{"formula": "wurtzite beryllium oxide", "sg": "P6₃mc", "case": "biaxially strained by +2.4% in the (101̄0) plane", "measured": "unstrained BeO (P63mc): volume = 6.90 Å³/atom (diffraction)", "xc": "revPBE+D3(BJ)", "volume [Å³ per atom]": 7.1}
{"formula": "Ba10InAl10Bi", "sg": "Pmm2", "case": "+2.4% biaxial strain in the (001) plane", "xc": "SevenNet-l3i5 (machine-learned potential)", "energy relative to the unstrained cell [meV/atom]": 4.882, "mean in-plane stress, positive in tension [GPa]": 0.982}
{"formula": "B1 sodium iodide", "case": "biaxially strained by +1% in the (111) plane", "xc": "PBE", "mean electron mass [electron masses]": 0.28}
{"formula": "TaSbO₅", "sg": "Pm", "xc": "PET-OMat-S (machine-learned potential)", "remark": "without LO-TO splitting", "top optical phonon [cm⁻¹]": 857}
{"formula": "CaCu5-type LaCo5", "sg": "P6/mmm", "case": "-0.75% biaxial strain in the (0001) plane", "xc": "MACE-MPA-0 (machine-learned potential)", "energy relative to the unstrained cell [meV/atom]": 0.770, "mean in-plane stress, positive in tension [GPa]": -1.145}
{"formula": "Ge₂In₂O₅", "sg": "P3̄m1", "xc": "LDA", "calculated smallest direct gap [eV]": 0.352}
{"formula": "wurtzite indium phosphide", "measured": "InP (zincblende, F-43m): Debye temperature = 321 K (0 K)", "xc": "r2SCAN+D3(BJ)", "elastic Debye temperature [K]": 302.8}
{"formula": "SnReTe4", "sg": "P-6m2", "xc": "AM05", "calculated band gap [eV]": 0.00}
{"formula": "RbH₂PO₃Te", "sg": "Cm", "xc": "r²SCAN", "remark": "doubtful: it includes the strain energy of another functional's geometry", "energy of formation [eV per atom]": -1.44}
{"formula": "PbGe₄Se₃Te₂", "sg": "R3m", "xc": "PET-OMAD-S (machine-learned potential)", "energy of formation [eV per atom]": -0.22}
{"formula": "Zn₂SSe", "sg": "P3m1", "case": "[112̄0] axis strained uniaxially by +3%", "xc": "PBEsol+D3(BJ)", "volume [Å³ per atom]": 20.3}
{"formula": "TaRhCu₂", "sg": "P4/mmm", "xc": "PBEsol", "remark": "without LO-TO splitting", "top optical phonon [cm⁻¹]": 217}
{"formula": "Ga₃AlSbAs₃", "sg": "Cm", "xc": "PBE", "energy of formation [eV per atom]": -0.31}
{"formula": "WMo₃N₂", "sg": "C2/m", "xc": "LDA", "density of states within about 0.4 eV of the Fermi level [states/eV per atom]": 0.562}
{"formula": "Ag₄AsF", "sg": "R3̄m", "case": "at 5 gigapascals", "xc": "r²SCAN", "density of states within about 0.2 eV of the Fermi level [states/eV per atom]": 0.150}
{"formula": "ScLaAl₂O₆", "sg": "P3̄m1", "xc": "PBEsol", "energy of formation [eV per atom]": -3.15}